As measured, MgSiO3 (Pnma) has a = 4.944, b = 6.915, c = 4.79 Å (single crystal, 297 K, single-crystal X-ray diffraction, on the paper's own axes). As measured, unstrained MgSiO3 (orthorhombic perovskite, Pnma) has a density of 4.108 g/cm³ (single crystal, 298 K). bridgmanite (magnesium metasilicate) (+0.75% strain applied along the [100] axis) was studied in DFT (PBEsol), where its lattice parameter a equals 4.981 Å, its b equals 6.903 Å, its c lattice constant equals 4.782 Å, its crystal density equals 4.055 g/cc, its average nearest-neighbour interatomic distance equals 1.844 Å and its shortest Si–neighbor distance in the first coordination shell equals 1.798 Å.
Within DFT (r2SCAN), CGe6Sn [P3m1] (+3% strain applied along the [0001] axis) is found to have a lattice parameter a of 3.881 Å, a c lattice constant of 13.24 Å, a crystal density of 5.447 g/cc, an average nearest-neighbour interatomic distance of 2.313 Å, a shortest Ge–neighbor distance in the first coordination shell of 2.023 Å and a maximum first-shell Ge–neighbour separation r_max of 2.738 Å.